Computed values

| crystal | symmetry | experimental value | theory | remark | result |
|---|---|---|---|---|---|
| Zr2NiPt | Amm2, no. 38 | - | r²SCAN | - | CIE 1976 lightness 77; colour parameter a* 0.00; colour coordinate b* 1; C* (CIELAB color) 1 |
| Ni2Cu | I4/mmm, no. 139 | - | r²SCAN | - | reflectance at a wavelength of 450 nm 62 %; reflectance at a wavelength of 550 nm 66 %; reflectance at a wavelength of 633 nm 70 %; reflectance at a wavelength of 650 nm 71 % |
| CaTa2O3(PO4)2 | C2/c | - | r²SCAN | - | n(Ta 5d) per atom summed over filled states 2.3; centre of gravity of the occupied Ta 5d states with respect to the top of the valence band -3.97 eV; n(P 3p) per atom summed over filled states 1.0; centre of gravity of the occupied P 3p states with respect to the top of the valence band -5.04 eV; n(O 2p) per atom summed over filled states 5.0; centre of gravity of the occupied O 2p states with respect to the top of the valence band -2.61 eV |
| Y15C19 | P4/mnc, no. 128 | - | r²SCAN | - | Y-4d N(EF) per eV per Y atom 0.42; C-2p N(EF) per eV per C atom 0.098 |
| C19H15N3O | P-1, no. 2 | - | r2SCAN+rVV10 | - | electron DOS effective mass 3.1 m0; effective density of states at the conduction band edge at 300 K 1.4e+20 cm^-3; splitting between the lowest and second-lowest conduction bands 0.22 eV; hole mass 16 m0; mdh* 11 m0; effective density of states in the valence band at 300 K 9.6e+20 cm^-3 |
| Sc6NiSi2 | P-62m | - | r²SCAN | - | Drude plasma energy ħΩ_p 2.38 eV; rms electron group velocity at EF 2.51 ×10⁵ m/s; ρ·λ 25.8 ×10⁻¹⁶ Ω m²; minimum plasma frequency 1.29 eV; largest principal plasma frequency 3.69 eV; ρλ product along the best axis 12.1 ×10⁻¹⁶ Ω m² |
| Ni5ZnAl4 | P4/mmm, no. 123 | - | r²SCAN | - | V/N 12 Å3/atom |
| Ir2Zn5Ga | Immm | - | r²SCAN | - | ε1 at 633 nm -2.2; imaginary permittivity ε″ at 633 nm 15 |
| CaCd2P2 | P-3m1, no. 164 | - | r²SCAN | - | principal EFG component Vzz at the P site -0.086 ×10²¹ V/m²; asymmetry parameter of the electric field gradient at P 0.00 |
| eta-carbide W6Fe6C | - | volume 12.56 Å³/atom (diffraction) | r²SCAN | - | V/N 13 Å3/atom |
| Sc6SiTe2 | Pnma, no. 62 | - | r²SCAN | - | V/N 23 Å3/atom |
| MgNi2Ir | Cmmm, no. 65 | - | r²SCAN | - | n(Ni 3d) per atom summed over filled states 8.9; occupied Ni 3d band centre relative to EF -1.81 eV; n(Ir 5d) per atom summed over filled states 8.1; occupied Ir 5d band centre relative to EF -3.33 eV |
| Zr4InGe | P4/mcc, no. 124 | - | r²SCAN | - | electronic density of states at the Fermi level N(EF) 0.77 per eV per atom |
| Ba2CuTe2F2 | P-4m2 | - | r2SCAN+rVV10 | - | D(EF) with spin-orbit interaction 0.38 per eV per atom |
| CrFePt2 | I-4m2, no. 119 | - | r²SCAN | - | ε2^inter(0.5 eV) 42; ε2^inter(0.75 eV) 39; ε2^inter(1 eV) 44; ε2^inter(1.25 eV) 39; ε2^inter(1.5 eV) 36; ε2^inter(2 eV) 29 |
| V3Al | P4/mmm | - | r2SCAN+SOC | - | magnetic anisotropy constant K 0.095 MJ/m³; magnetic anisotropy energy (MAE) 0.017 meV per magnetic atom |
| BaTeS3 | Pna21, no. 33 | - | r2SCAN+rVV10 | - | B0 30 GPa |
| Sc4IrCu3 | P4/mmm, no. 123 | - | r²SCAN | - | avg. Bader vol. (Sc) 11.0 Å³; avg. Bader vol. (Ir) 28.3 Å³; avg. Bader vol. (Cu) 20.9 Å³ |
| Tl2Mn(H2P2O7)2·2H2O | P-1 | - | r2SCAN+U | - | V/N 12 Å3/atom |
| CoPdGe2 | Pmc21, no. 26 | - | r²SCAN | metallic, and in good metals electrons carry most of the heat | bulk/shear modulus ratio 1.82; speed of longitudinal sound waves 5.20 km s⁻¹; transverse elastic wave velocity vt 2.93 km s⁻¹; average sound velocity 3.25 km s⁻¹; ΘD 397 K; glass limit of κ_lat 1.0 W/(m K) |
| Bi2NiCrO6 | P21/c, no. 14 | - | r2SCAN+U | - | Drude plasma energy ħΩ_p 1.36 eV; rms electron group velocity at EF 2.00 ×10⁵ m/s; ρ·λ 55.2 ×10⁻¹⁶ Ω m²; minimum plasma frequency 1.23 eV; largest principal plasma frequency 1.51 eV; ρλ product along the best axis 44.2 ×10⁻¹⁶ Ω m² |
| CdInIBr4 | C2/m, no. 12 | - | r2SCAN+rVV10 | - | avg. Bader vol. (Cd) 21.4 Å³; avg. Bader vol. (In) 19.2 Å³; avg. Bader vol. (I) 48.4 Å³; avg. Bader vol. (Br) 39.6 Å³ |
| MgAl2Te4 | P-42m, no. 111 | - | r2SCAN+rVV10 | - | shortest Al–Te distance 2.64 Å; shortest Mg–Te distance 2.77 Å |
| GdAt3 | R-3, no. 148 | - | r2SCAN+rVV10 | - | electron DOS effective mass 45 m0; effective density of states at the conduction band edge at 300 K 7.7e+21 cm^-3; E(next same-spin CB) − E(lowest CB) 0.01 eV; hole mass 0.94 m0; mdh* 1.3 m0; effective density of states in the valence band at 300 K 3.6e+19 cm^-3 |
| Ba2RhPdBi4 | Amm2, no. 38 | - | r2SCAN+rVV10 | - | average Ba Bader charge 1.28 e; average Rh Bader charge -0.72 e; average Pd Bader charge -0.67 e; average Bi Bader charge -0.29 e |
| C14H12INTe | P-1 | - | r2SCAN+rVV10 | - | n(Te 5s) per atom summed over filled states 1.8; centre of gravity of the occupied Te 5s states with respect to the top of the valence band -10.07 eV; n(Te 5p) per atom summed over filled states 3.5; centre of gravity of the occupied Te 5p states with respect to the top of the valence band -2.27 eV; n(I 5p) per atom summed over filled states 5.4; centre of gravity of the occupied I 5p states with respect to the top of the valence band -1.02 eV |
| KSrScSi2O7 | P21/c, no. 14 | - | r²SCAN | - | elastic stiffness constant C44 37.2 GPa; elastic stiffness constant C55 41.7 GPa; elastic stiffness constant C66 62.0 GPa; elastic stiffness constant C15 -0.5 GPa; elastic stiffness constant C25 -17.7 GPa; elastic stiffness constant C35 -1.1 GPa |
| Ca2Pd2Ga3 | C2/m | - | r²SCAN | - | avg. Bader vol. (Ca) 14.5 Å³; avg. Bader vol. (Pd) 24.3 Å³; avg. Bader vol. (Ga) 20.8 Å³ |
| Tl4SbBr7 | C2/m, no. 12 | - | r2SCAN+rVV10 | - | shortest Sb–Br distance 2.75 Å; shortest Tl–Br distance 3.15 Å |
| FeOsTe4 | P2/m, no. 10 | - | r²SCAN | - | electron effective mass along a direction 5° from [101] 0.72 m0; electron effective mass along b 1.9 m0; electron effective mass along a direction 5° from [10−1] 5.5 m0 |
| La4FeSn8 | Pmm2 | - | r²SCAN | - | shortest Fe–Sn distance 2.57 Å; first-neighbor distance r(Sn–Sn) 2.96 Å; shortest La–Sn distance 3.31 Å |
| NaCuScCl6 | C2, no. 5 | - | r²SCAN | - | electron effective mass along b 9.8 m0 |